Computed values

15R-SiC, Re dopant on a Si site (site 4 of 5), 1 of 35 replaced
functional: r2SCAN+D3(BJ)
calculated width of the largest electronic gap close to E_F: 1.136 eV
calculated HOMO-LUMO gap: 0.000 eV
lab value: undoped SiC (15R, R3m): band gap = 3.02 eV

CdHg4Zn3S8 [P3m1]
functional: HSE06
calculated width of the largest electronic gap close to E_F: 1.046 eV
calculated HOMO-LUMO gap: 1.046 eV

Bi2Si3O9 [P63/m, No. 176]
functional: HSE06
calculated width of the largest electronic gap close to E_F: 5.026 eV
calculated HOMO-LUMO gap: 5.026 eV

AgHg2InS4 [I-42m, No. 121], Al dopant on a Hg site, 1 of 8 replaced
functional: r2SCAN
calculated width of the largest electronic gap close to E_F: 0.436 eV
calculated HOMO-LUMO gap: 0.000 eV

chalcopyrite ZnSiP2 [I-42d], Bi substituting for Si, 1 in 8
functional: HSE06
calculated width of the largest electronic gap close to E_F: 0.673 eV
calculated HOMO-LUMO gap: 0.000 eV
lab value: ZnSiP2 (chalcopyrite, I-42d): band gap = 2.1 eV (earlier experiments on single crystals)

Ag3AsSe4 [Pmn21, No. 31], Bi dopant on an As site, 1 of 4 replaced
functional: HSE06
calculated width of the largest electronic gap close to E_F: 0.885 eV
calculated HOMO-LUMO gap: 0.481 eV

Li6NCl3 [P-3m1]
functional: r2SCAN-L
calculated width of the largest electronic gap close to E_F: 2.430 eV
calculated HOMO-LUMO gap: 2.430 eV

Zn6S3Se2Te [P3m1, No. 156], neutral Te on the Zn site (site 4 of 6), periodic cell with 36 atoms
functional: B1WC
calculated width of the largest electronic gap close to E_F: 1.349 eV
calculated HOMO-LUMO gap: 1.349 eV